Simulation summary

When CdSnS2 in C2/m (-1.2% biaxial strain in the (001) plane) is calculated with PBEsol, the V/N is 21.4 Å3/atom.
When YRu2P2 in I4/mmm is calculated with PBEsol, the V/N is 15.2 Å3/atom.
We ran rVV10 on ZrS2 in R-3m and found that its V/N is 23.3 Å3/atom.
When TlGaF6 in No. 148 is calculated with r2SCAN, the V/N is 13.3 Å3/atom.
When Al2S3 in No. 12 (biaxially strained by -1% in the (001) plane) is calculated with rVV10, the V/N is 22.4 Å3/atom.
When BiSbS2F2 in No. 31 is calculated with SCAN+rVV10, the V/N is 18.5 Å3/atom.
When AlB2N3 in I-4m2 (+1.5% biaxial strain in the (110) plane) is calculated with r2SCAN, the V/N is 7.4 Å3/atom.
We ran r2SCAN on ordered MgSi0.5Ge0.5P2 in No. 82 and found that its V/N is 21.4 Å3/atom.
When wurtzite BeS in P63mc (+1.5% biaxial strain in the (11-20) plane) is calculated with SevenNet-l3i5+D3(BJ) (machine-learned potential), the V/N is 14.4 Å3/atom.
We ran HSE06 on cubic perovskite BaSiO3 in Pm-3m and found that its V/N is 10.8 Å3/atom.
When CoSi2 in No. 140 is calculated with SevenNet-l3i5 (machine-learned potential), the V/N is 12.2 Å3/atom. As measured, CoSi2 (Fm-3m) has a volume of 12.87 Å³/atom (diffraction).
We ran mBEEF on Ti3AlB in No. 221 and found that its V/N is 15.3 Å3/atom.